## Cu₄Sc₃Y (space group #229)
r²SCAN results
longitudinal speed of sound in a polycrystal: 5.163 km/s
transverse speed of sound in a polycrystal: 2.817 km/s
elastic Debye temperature: 357.6 K

## Sr3P4 (space group Cc), S substituting for P (8-fold site), 1 in 16
MACE-MPA-0+D3(BJ) (machine-learned potential) results
substitution energy: -0.85 eV

## Ti₂LaKO₆ (space group #121)
GGA-PBE results
formation energy: -3.03 eV/atom

## zinc-blende cadmium(II) telluride(110) surface, 4.6 Å thin film
GGA-PBEsol results
surface energy: 0.24 J/m2

## Zn₃HgS₄ (space group #6), biaxial ε∥ = +2% in (010) ∥ {11-20}_hex of the parent lattice
GGA-PBEsol results
lattice constant a: 6.490 Å
lattice constant b: 3.784 Å
lattice constant c: 6.861 Å

## monoclinic indium(II) selenide, sheet, 1 layer thick
HSE06@PBE results
theoretical band gap: 2.34 eV
experiment: InSe (gamma, layered, R3m): optical gap = 1.9 eV (few layers, 2 layers, photoluminescence)

## GaB₂P₃ (space group #36), Si_B (site 2 of 2), doped with 25% silicon
r²SCAN results
theoretical gap between filled and empty levels: 0.000 eV

## In2Al2P3As (space group Amm2), neutral As-on-Al antisite (next to 4 P), 32-atom cell, from the pure elements
GGA-PBE results
formation energy: 2.45 eV